r2SCAN run on barium platinate (P6₃/mmc, hexagonal) finished: cell volume per atom = 15.3 Å3/atom
r2SCAN run on ZnCaO₂ (R-3m, rhombohedral) finished: cell volume per atom = 11.5 Å3/atom
r2SCAN run on NiCoO₅P (Imma, orthorhombic) finished: cell volume per atom = 10.2 Å3/atom
r2SCANh run on CuY₃SiS₇ (P6₃, hexagonal) finished: cell volume per atom = 20.1 Å3/atom
HSEsol run on HgSrO₂ (R-3m, rhombohedral) finished: cell volume per atom = 19.6 Å3/atom [experiment: HgSrO2 (P3221): volume = 20.14 Å³/atom (diffraction)]
r2SCAN run on Ce2Fe15Ga2 (R-3m) finished: cell volume per atom = 14.2 Å3/atom
r2SCAN run on double perovskite RuLa₂LiO₆ finished: cell volume per atom = 12.3 Å3/atom [experiment: volume = 12.20 Å³/atom (diffraction)]
r2SCAN+rVV10 run on RhRb₂Cl₆ (Fm-3m, cubic) finished: cell volume per atom = 25.7 Å3/atom
r2SCAN run on Zr₃As (I-4, tetragonal) finished: cell volume per atom = 20.9 Å3/atom
PBE run on MoLiON (P6₃mc, hexagonal) finished: cell volume per atom = 9.4 Å3/atom
r2SCAN run on KFe4GaO8 (P3) finished: cell volume per atom = 12.0 Å3/atom
r2SCAN+U run on manganese(II) perrhenate (P-3m1, trigonal) finished: cell volume per atom = 17.1 Å3/atom